Computed values

Calculations on ilmenite-type ZnGeO3 in R-3 with HSE yield a formation energy of -1.6 eV per atom.

With r²SCAN, we obtain for Ba8Pd3Pt2 in C2/m a formation energy of -0.6 eV per atom.

Calculations on Sn5TlRh4TiSc4Li5 in I-4 with r²SCAN yield a formation energy of -0.7 eV per atom.

Calculations on Ti2PbSrO6 in Fm-3m with r²SCAN yield a formation energy of -3.0 eV per atom.

With r²SCAN, we obtain for Sn3Ir2 in P-3m1 a formation energy of -0.1 eV per atom.

With r²SCAN, we obtain for LiZn2InS4 in I-42m a formation energy of -1.0 eV per atom.

Calculations on Bi3InCuPt4 in P-6m2 with r²SCAN yield a formation energy of -0.3 eV per atom.

Calculations on BaC in I4_1/amd with r²SCAN yield a formation energy of -0.1 eV per atom.

Calculations on MgTe in R-3m with r²SCAN+rVV10 yield a formation energy of -1.0 eV per atom. When MgTe (P63mc) is measured, the formation enthalpy is -208 kJ/mol, or -1.08 eV/atom (powder, tabulated experimental enthalpy).

With r²SCAN, we obtain for TaGaZn2N4 in I-4 a formation energy of -0.7 eV per atom.

Calculations on CoTa4Ge in Cmme with r²SCAN yield a formation energy of -0.3 eV per atom.

With r²SCAN, we obtain for GaCd2F7 in C2/m a formation energy of -2.6 eV per atom.